{"compound": "α-cristobalite SiO2", "space_group": "P41212", "system": "(100) surface, 10.1 Å film", "method": "PBE0@PBE", "calculated smallest direct gap [eV]": 5.143, "experiment": "bulk SiO2 (P42/mnm): optical gap 8.75 eV (single crystal, 290 K, optical absorption threshold)"}
{"compound": "Al5P3As2", "space_group": "Imm2", "system": "(100) surface, 7.9 Å film", "method": "DFT (PBEsol)", "mean distance to the nearest neighbour [Å]": 2.357, "distance between the film's outermost nuclei [Å]": 6.519, "shortest distance between two atoms [Å]": 2.326}
{"compound": "HfZrTi3N5", "space_group": "Imm2", "method": "PET-MAD-S 1.6 (machine-learned potential)", "volume [Å³ per atom]": 10.6}
{"compound": "CuInTe₂(110) surface", "space_group": "No. 122", "system": "6.5 Å thick layer", "method": "MACE-MPA-0 (machine-learned potential)", "surface energy [J/m²]": 0.27}
{"compound": "In₂AlGaO₆", "space_group": "No. 146", "system": "neutral missing Al atom, 40-atom supercell, elemental reference states", "method": "DFT (PBE)", "remark": "doubtful: it includes the strain energy of another functional's geometry", "formation energy [eV]": 12.22}
{"compound": "Ba₂PtH₆(110) surface", "space_group": "No. 64", "system": "10.9 Å thick layer", "method": "hybrid DFT (HSE06)", "calculated smallest direct gap [eV]": 2.931}
{"compound": "LiAlO₂(001) surface", "space_group": "No. 92", "system": "7.9 Å thick layer", "method": "DFT (PBE)", "ionization energy [eV]": 6.28}
{"compound": "Si₃Ge₂Sn", "space_group": "No. 44", "system": "neutral missing Ge atom (next to 2 Ge and 2 Si), 30-atom supercell, elemental reference states", "method": "SevenNet-l3i5 (machine-learned potential)", "formation energy [eV]": 1.10}
{"compound": "NaCl-type NaBr(110) surface", "system": "8.4 Å thick layer", "method": "DFT-LDA", "surface energy [J/m²]": 0.36, "experiment": "NaBr (Fm-3m): surface energy 0.178 J/m² ((001) face, extrapolated to 0 K, cleavage or contact angle)"}
{"compound": "NiSi", "system": "(100) film, about 8 Å thick, with Ge for the outermost Si", "method": "DFT (PBE)", "mean distance to the nearest neighbour [Å]": 2.324, "height between the outermost atoms [Å]": 7.319, "distance from a replaced site to the nearest atom of the rest of the film [Å]": 2.434}
{"compound": "Cd₂P₃I", "space_group": "No. 15", "method": "r2SCAN+rVV10", "remark": "doubtful: it includes the strain energy of another functional's geometry", "formation energy [eV per atom]": -0.38}
{"compound": "BN", "space_group": "F-43m", "system": "(110) surface, 5.1 Å film", "method": "MACE-MPA-0 (machine-learned potential)", "surface energy [J/m²]": 2.63}
{"compound": "GeSi₂N₄(010) surface", "space_group": "No. 11", "system": "5.9 Å thick layer", "method": "PET-OMat-S (machine-learned potential)", "surface energy [J/m²]": 2.32}
{"compound": "HfZrCl₈", "space_group": "No. 3", "method": "PET-OMat-S (machine-learned potential)", "remark": "doubtful: it includes the strain energy of another functional's geometry", "energy of mixing from HfCl4 and ZrCl4 in the P2/c structure [meV/atom]": -0.522}
{"compound": "4H-SiC(101̄0) surface", "system": "8.0-Å-thick slab passivated with hydrogen", "method": "PBEsol+D3", "surface energy relative to the bulk and H2 molecules [J/m²]": 0.083}
{"compound": "In", "system": "(001) surface slab, ca. 11 Å thick, outermost indium exchanged for silver", "method": "DFT (PBEsol)", "work function [eV]": 4.27}